The (110) surface of Ag4HgGe2S7 (space group Cc) was studied in DFT-r2SCAN, where its γ_surf equals 0.3 J/m².
PbMg2F6 (space group P-31m) was studied in diffusion Monte Carlo on cohesion (with LDA's fixed nodes), where its cohesive energy E_coh from diffusion quantum Monte Carlo equals 4.71 eV atom⁻¹.
2H-FeCuO2 (space group P6_3/mmc) was studied in DFT-r2SCAN, where its V/N equals 11 A^3/atom. As measured, it has a volume of 11.42 Å³/atom (diffraction).
α-V2Zn2O7 (space group C2/c) was studied in DFT-r2SCAN, where its V/N equals 13 A^3/atom. Measurements on V2Zn2O7 (C2/m) find a volume of 12.71 Å³/atom (diffraction).
Within derived from the RPA on the spins' coupling (on r²SCAN+U's orbitals), Mn3Si2Se6 (space group P-31c) is found to have an E_FM − E_AFM for the lowest antiparallel configuration (RPA) of 26 meV per magnetic atom.
Ca3P2 (space group P-3m1) was studied in DFT-r2SCAN, where its calculated E_g equals 1.7 eV.
Within DFT-r2SCAN, Mg4HgS5 (space group I4/m) is found to have a bulk modulus of 79 GPa.
Within DFT-r2SCAN, the (110) surface plane of Al2CuMn (space group P4/mmm) is found to have a WF of 4.5 eV.
Within DFT-r2SCAN, Zn3Co (space group P6_3/mmc) is found to have a bulk modulus of 118 GPa.
Within r²SCAN+rVV10, Mg6SiO8 (space group Fm-3m) is found to have a bulk modulus of 161 GPa.
Within PBEsol+DMFT at 600 K, paramagnetic, TiV2O4 (space group Fd-3m) is found to have a largest DMFT instantaneous local moment m_inst along the spin quantisation axis of 2.97 μB and a largest screened local moment along one axis from paramagnetic DMFT of 2.88 μB.
Ag2RbI3 (space group Cmcm) was studied in r²SCAN+rVV10, where its bulk modulus equals 16 GPa.
Within DFT-r2SCAN, RuMgO4 (space group Cmcm) is found to have a calculated lowest direct bandgap of 1.13 eV.
The (20-1) surface plane of WHfO4 (space group C2/m) was studied in DFT-r2SCAN, where its E_vac − E_VBM equals 4.8 eV.
Within r²SCAN+rVV10, ordered MgSe0.8S0.2 (space group R-3m) is found to have a shear modulus μ of 50 GPa and a Young modulus of 121 GPa.
AlRh2Ti3 (space group Fd-3m) was studied in DFT-r2SCAN, where its V/N equals 16 A^3/atom.